{"compound": "tetragonal Mo4W", "space_group": "I4/m", "system": "(110) slab, 9.9 Å thick", "method": "PET-MAD-S 1.6 (machine-learned potential)", "specific surface energy [J m-2]": 3.25}
{"compound": "trigonal TiZrHfN3", "space_group": "P3m1", "method": "rev-vdW-DF2", "density of states within about 0.4 eV of the Fermi energy [states/eV per atom]": 0.351}
{"compound": "orthorhombic Ga2AlN3", "space_group": "Cmc21", "method": "GGA-PBEsol", "average volume per atom [Å3/atom]": 11.1}
{"compound": "In2GaAs3", "space_group": "Cm", "method": "AM05", "theoretical HOMO-LUMO gap [eV]": 0.055}
{"compound": "B3 titanium carbide", "system": "(110) slab, 11.7 Å thick", "method": "GGA-PBE", "VBM depth below vacuum [eV]": 3.50}
{"compound": "Zn2Al3", "space_group": "Immm", "method": "PET-MAD-S 1.6 (machine-learned potential)", "average volume per atom [Å3/atom]": 15.6}
{"compound": "trigonal Zn2MgS2Se", "space_group": "P3m1", "system": "(11-20) slab, 7.9 Å thick", "method": "GGA-PBE", "VBM depth below vacuum [eV]": 6.09}
{"compound": "W3Mo2", "space_group": "Fmmm", "system": "(010) surface, 8.9 Å film", "method": "PET-OMat-S (machine-learned potential)", "specific surface energy [J m-2]": 3.04}
{"compound": "orthorhombic Ni2CoSi6", "space_group": "Immm", "system": "(001) slab, 11.4 Å thick", "method": "GGA-PBEsol", "density of states within about 0.2 eV of the Fermi energy [states/eV per atom]": 0.210}
{"compound": "Hf2NbMoN4", "space_group": "P-6m2", "system": "neutral N vacancy (next to 3 Hf and 3 Nb), 32-atom cell", "method": "GGA-PBEsol", "density of states within about 0.4 eV of the Fermi energy [states/eV per atom]": 0.469}
{"compound": "TiTaSi4", "space_group": "Pmma", "system": "(100) surface, 5.3 Å film", "method": "PW91", "density of states within about 0.2 eV of the Fermi energy [states/eV per atom]": 0.406}
{"compound": "orthorhombic RuLi2Sb2", "space_group": "Cmcm", "system": "(010) slab, 7.0 Å thick", "method": "LDA", "theoretical VBM–CBM gap [eV]": 0.00}
{"compound": "wurtzite indium nitride", "system": "(10-10) slab, 12.3 Å thick", "experimental value": "InN (P63mc): electron affinity 5.8 eV (approximate value)", "method": "r²SCAN", "conduction band minimum below the vacuum level [eV]": 4.87}
{"compound": "monoclinic W2Se3S", "space_group": "Cm", "system": "two-dimensional structure, 2-layer stack", "method": "r²SCAN+D3(BJ)", "remark": "doubtful", "conduction band minimum below the vacuum level [eV]": 4.19}
{"compound": "monoclinic Al12In6CN17", "space_group": "Cm", "method": "GGA-PBE", "highest spin moment of any atom [μ_B]": 0.265}
{"compound": "hexagonal BaGe3", "space_group": "P63/mmc", "system": "(10-11) slab, 11.5 Å thick", "method": "GGA-PBE", "density of states within about 0.2 eV of the Fermi energy [states/eV per atom]": 0.240}
{"compound": "rhombohedral HfBaO2", "space_group": "R3m", "system": "(11-20) slab, 7.4 Å thick", "method": "GGA-PBE", "remark": "doubtful: the gap is so narrow that the bands may be crossed or inverted", "theoretical VBM–CBM gap [eV]": 0.04}
{"compound": "Sn4SSe7", "space_group": "C2", "method": "GGA-PBE", "formation enthalpy [eV/atom]": -0.31}
{"compound": "GaAlN2", "space_group": "P4/mmm", "system": "(110) surface, 4.1 Å film", "method": "GGA-PBE", "theoretical VBM–CBM gap [eV]": 1.14}
{"compound": "hexagonal hafnium carbide (HfC)", "space_group": "P63mc", "system": "(11-20) slab, 3.8 Å thick", "method": "GGA-PBEsol", "average nearest-neighbor distance [angstrom]": 2.137, "slab thickness between the outermost nuclei [angstrom]": 2.738, "minimum distance between any two atoms [angstrom]": 2.110}
{"compound": "monoclinic PtIrSi2", "space_group": "P21/m", "method": "GGA-PBEsol", "a [angstrom]": 5.420, "cell length b [angstrom]": 3.550, "unit-cell parameter c [angstrom]": 6.035, "ρ [g/cc]": 12.68, "average nearest-neighbor distance [angstrom]": 2.408, "∠(a, c) of the conventional cell [deg]": 90.63}
{"compound": "CoCu", "space_group": "P-6m2", "system": "(11-20) surface, 6.1 Å film", "method": "GGA-PBEsol", "density of states within about 0.2 eV of the Fermi energy [states/eV per atom]": 1.122, "degree of spin polarisation around EF [%]": -72.00, "highest spin moment of any atom [μ_B]": 1.839}
{"compound": "monoclinic W4Se5Te3", "space_group": "Cm", "system": "point defect P_Se (site 4 of 5), site fraction 1/10", "method": "PBE+D3(BJ)", "a [angstrom]": 26.66, "cell length b [angstrom]": 3.366, "unit-cell parameter c [angstrom]": 5.803, "average distance from the impurity site to the 3 nearest atoms [angstrom]": 2.412, "lattice volume change on a per-atom basis [%]": -1.277}
{"compound": "C14 YMg2", "system": "point defect V_Y^×, 36-atom simulation cell", "method": "r²SCAN", "avg. 1NN radial relaxation around the defect (+ outward, − inward) [angstrom]": 0.018, "maximum host-atom displacement [angstrom]": 0.102}
{"compound": "tetragonal CoRuSi2", "space_group": "P4/mmm", "method": "GGA-PBEsol", "elastic stiffness constant C33 [GPa]": 444.9, "elastic stiffness constant C44 [GPa]": 78.74}
{"compound": "wurtzite aluminum nitride", "system": "(10-10) slab, 10.8 Å thick", "experimental value": "AlN (P63mc): electron affinity 1.9 eV", "method": "GGA-PBEsol", "conduction band minimum below the vacuum level [eV]": 3.07}
{"compound": "6H-SiC", "space_group": "P63mc", "experimental value": "band gap 3.0 eV (6H, indirect)", "method": "HSE06", "theoretical max. energy gap near EF [eV]": 2.945, "theoretical HOMO-LUMO gap [eV]": 2.945}
{"compound": "trigonal Mo4S5Se3", "space_group": "P3m1", "system": "point defect Fe_Mo (site 1 of 4), site fraction 1/12", "method": "SevenNet-0+D3(BJ) (machine-learned potential)", "ΔE_sub [eV]": 2.12}
{"compound": "willemite-II Si3N4", "space_group": "I-43d", "system": "neutral Si vacancy, 28-atom cell", "experimental value": "undoped Si3N4 (amorphous): band gap 5.0 eV (approximate value)", "method": "mBJ", "theoretical max. energy gap near EF [eV]": 3.019, "theoretical HOMO-LUMO gap [eV]": 1.590}
{"compound": "tetragonal Bi3Sr2Rb5", "space_group": "I4/mmm", "system": "(100) slab, 8.8 Å thick", "method": "GGA-PBEsol", "specific surface energy [J m-2]": 0.32}
{"compound": "monoclinic MoSSe", "space_group": "Pm", "experimental value": "MoSSe (Janus 1H monolayer, P3m1): optical gap 1.75 eV (monolayer, 77 K, photoluminescence)", "method": "GFN1-xTB (tight binding)", "remark": "doubtful: it relaxed to a cell whose proportions differ from the given one's by over 8%", "theoretical max. energy gap near EF [eV]": 1.012, "theoretical HOMO-LUMO gap [eV]": 1.012}
{"compound": "orthorhombic Al3Pt2Nb", "space_group": "Pmc21", "method": "MACE-MPA-0 (machine-learned potential)", "remark": "doubtful: it relaxed to a cell whose proportions differ from the given one's by over 8%", "bulk modulus B [GPa]": 156}